Simulation summary

Compound & Space group & Theory & Result & experiment \\
\hline
Sc2Fe6Ge3 & P-62m & r2SCAN & mean Bader effective charge Q$_{B}$ of Sc 1.58 e; mean Bader effective charge Q$_{B}$ of Fe -0.02 e; mean Bader effective charge Q$_{B}$ of Ge -1.02 e & - \\
As1 In1 Li2 S4 & Imma & r2SCAN & heat of formation -0.8 eV per atom & - \\
cubic perovskite barium plutonate & - & r2SCAN+U & cell volume per atom 17 A^3/atom & BaPuO3 (Pnma): volume 16.84 Å³/atom (diffraction) \\
Nb6PtAl & Pm-3 & r2SCAN & plasma frequency 3.18 eV; RMS Fermi velocity 2.27 ×10⁵ m/s; product of resistivity and mean free path 12.5 ×10⁻¹⁶ Ω m²; transport spin polarization -4 % & - \\
Ba8 Cl1 Sb5 & I$\bar{4}$ & HSE06 & theoretical VBM–CBM gap 1.4 eV & - \\
Hg2 I1 Li1 & Cmcm & r2SCAN+rVV10 & per-atom electron population of the occupied Hg(5d) states 10; occupied Hg 5d band center relative to the Fermi level -7.21 eV; per-atom electron population of the occupied I(5p) states 5.7; occupied I 5p band center relative to the Fermi level -3.94 eV & - \\
C$_{5}$H$_{13}$NO & P2$_{1}$2$_{1}$2$_{1}$ & r2SCAN+rVV10 shifted to the HSE06 gap & long-wavelength refractive index 1.57; electronic dielectric constant 2.46; n at 589 nm 1.58; static electronic birefringence 0.015; Δn at 589 nm 0.018; Abbe number 69 & - \\
Ca1 Ge1 Sn2 Te4 & P2/m & r2SCAN+rVV10 & heat of formation -0.6 eV per atom & - \\
Ni7Zn2Ga3 & Fmmm & r2SCAN & heat of formation -0.3 eV per atom & - \\
C18H18INOS & P-1 & r2SCAN+rVV10 & V$_{zz}$(I) 1.77 ×10²¹ V/m²; η$_{Q}$(I) 0.98; unsigned quadrupole coupling constant (QCC) of I 29.5 MHz; highest pure quadrupole resonance frequency of iodine 7.83 MHz & - \\
Sc5Ru4Ir & P4/mmm & r2SCAN & N(E$_{F}$) with SOC 0.60 per eV per atom; E$_{coh}$ with spin-orbit coupling 5.76 eV per atom & - \\
alpha-GaPO4 & P3121 & r2SCAN shifted to the HSE06 gap & n$_{⊥c}$ (λ = 589 nm) 1.60; refractive index n$_{c}$ at 589 nm 1.61 & refractive index 1.599 (single crystal, in the basal plane), refractive index 1.611 (single crystal, along c) \\
YNiAl2 & Cmcm & r2SCAN & ρλ product along the least favorable axis 27.2 ×10⁻¹⁶ Ω m² & - \\
As1 Cs1 Na2 & Pmmn & r2SCAN+rVV10 & NN Na–As separation 2.97 angstrom; NN Cs–Na separation 3.80 angstrom & - \\
manganese diselenide (MnSe$_{2}$) & R$\bar{3}$m & r2SCAN+rVV10 & total magnetic moment per atom 1.0 Bohr magnetons per atom & MnSe2 (P-3m1): saturation moment per atom 1.3 μB (monolayer, film, approximate, MBE-grown on GaSe-seeded GaAs) \\
Ca2 Ir1 La2 & P4/mmm & r2SCAN & ρλ product along the least favorable axis 30.5 ×10⁻¹⁶ Ω m² & - \\